Computed values

When Zr9Mo4O3 (space group P63/mmc) is calculated with r²SCAN, the bulk elastic modulus is 165 GPa.
Experiment gives NaBaZrF7 (Pnma) a volume of 14.23 Å³/atom (293 K, diffraction). When NaBaZrF7 (space group Pnma) is calculated with r²SCAN, the average volume per atom is 14.0 Å3/atom.
We ran r²SCAN on LaMnSbO (space group P4/nmm) and found that its electron DOS mass mde is 4.5 m0, its effective DOS Nc (T = 300 K) is 2.4e+20 cm⁻³, its energy of the next same-spin conduction band above the lowest conduction band is 0.00 eV, its valence-band hole effective mass is 0.55 m0, its density-of-states mass md* for holes is 2.4 m0 and its valence band effective density of states Nv at room temperature is 9.4e+19 cm⁻³.
When MgPdAu6 (space group Fmmm) is calculated with r²SCAN, the mean interband ε″ (800–2500 nm) is 21.
When Ag2Au2Zn7 (space group C2/m) is calculated with r²SCAN, the Im ε_inter at ħω = 0.5 eV is 95, the Im ε_inter at ħω = 0.75 eV is 44, the Im ε_inter at ħω = 1 eV is 26, the Im ε_inter at ħω = 1.25 eV is 25, the Im ε_inter at ħω = 1.5 eV is 23 and the Im ε_inter at ħω = 2 eV is 17.
When MnAu6Ge (space group I4/mmm) is calculated with r²SCAN, the Mn 3d orbital occupancy per atom is 5.4, the centre of gravity of the occupied Mn 3d states with respect to the Fermi energy is -3.45 eV, the Au 5d orbital occupancy per atom is 9.7, the centre of gravity of the occupied Au 5d states with respect to the Fermi energy is -4.47 eV, the Ge 4s orbital occupancy per atom is 1.8 and the centre of gravity of the occupied Ge 4s states with respect to the Fermi energy is -7.88 eV.
We ran r2SCAN+rVV10 on RbCdInI4 (space group P21/m) and found that its EFG tensor eigenvalue Vzz for Rb is -1.99 ×10²¹ V/m², its Rb-site field-gradient asymmetry parameter is 0.57, its Rb quadrupolar coupling constant CQ (absolute value) is 6.42 MHz, its highest Rb NQR frequency is 3.38 MHz, its EFG tensor eigenvalue Vzz for Cd is 3.57 ×10²¹ V/m² and its Cd-site field-gradient asymmetry parameter is 0.58.
Experiment gives AgGaSe2 (I-42d) a refractive index of 2.8 (chalcopyrite), an electronic permittivity of 6.8 (298 K) and a size of the birefringence of 0.0328 (ne < no). We ran r2SCAN shifted to the HSE06 gap on chalcopyrite AgGaSe2 (space group I-42d) and found that its RI (long-wavelength limit) is 2.68, its electronic contribution to the dielectric constant is 7.17, its n at 589 nm is 2.96, its double refraction at long wavelengths is 0.038, its birefringence at 589 nm is 0.132 and its optical absorption edge at 1 μm⁻¹ (direct transitions only) is 1.56 eV.
We ran r²SCAN on CaY3Fe (space group Pm-3m) and found that its color coordinate L* is 79, its CIELAB a* is 3, its color parameter b* is 4 and its chroma (C*ab) is 5.
We ran r²SCAN on Y4Ag3 (space group I4/mmm) and found that its reflectance at 450 nm is 52 %, its reflectance at 550 nm is 48 %, its reflectance at 633 nm is 47 % and its reflectance at 650 nm is 47 %.
When ThCrB4 (space group Pbam) is calculated with r²SCAN, the mean interband ε″ (800–2500 nm) is 24.
When Hf2Co2Pt (space group P4/mbm) is calculated with r²SCAN, the magnetic moment at the Hf site is -0.12 Bohr magnetons and the magnetic moment at the Co site is 1.06 Bohr magnetons.